Calculated properties

compound & space group & case & functional & remark & result & lab value \\
\hline
ordered Zr0.2Ti0.8N & Immm, No. 71 & - & AM05 & - & volume 9.9 Å³/atom & - \\
ZrNF & F-43m & - & PET-MAD-S 1.6+D3(BJ) (machine-learned potential) & - & volume 11.4 Å³/atom & - \\
BaSrNb2O6 & Fm-3m, No. 225 & - & DFT (LDA) & - & formation energy -3.23 eV/atom & - \\
ZnBi & Pbca, No. 61 & biaxial ε∥ = +3%, (001) plane & DFT (LDA) & - & volume 26.4 Å³/atom & unstrained ZnBi (P63mc): volume = 33.44 Å³/atom (diffraction) \\
Cu2BC2 & I4/mmm, No. 139 & - & DFT (PBEsol) & - & formation energy 0.98 eV/atom & - \\
InGaAlAs3 & P6_3mc, No. 186 & - & DFT (r2SCAN) & - & hole mass (harmonic mean over directions) 0.164 m_e; shear modulus (Hill average) 37.88 GPa; Young's modulus (Hill average) 95.65 GPa; elastic constant C11 121.3 GPa; elastic constant C12 44.79 GPa & - \\
Si2CO6 & C2, No. 5 & - & PBE+rVV10L & - & volume 10.5 Å³/atom & - \\
In3Ga3Al2As8 & P3m1, No. 156 & biaxial ε∥ = -2.4%, (0001) plane & DFT (PBE) & - & strain normal to the (0001) plane 1.121 % & - \\
Li3Mn3SbO8 & C2/m, No. 12 & - & DFT (PBEsol) & - & largest spin moment on one atom 4.306 μB & - \\
A-type yttrium oxide & P-3m1, No. 164 & +3% biaxial strain parallel to (11-20), zero out-of-plane strain & DFT (PBEsol) & without LO-TO splitting & highest zone-center phonon frequency 469 cm-1 & unstrained Y2O3 (Ia-3): highest zone-centre phonon = 592 cm⁻¹ (powder, Raman) \\
Si3CGe2 & P3m1, No. 156 & biaxial ε∥ = +2.25%, (0001) plane & SCAN & - & volume 18.2 Å³/atom & - \\
LiPdGa2 & Fm-3m, No. 225 & - & vdW-DF2 & - & formation energy -0.40 eV/atom & - \\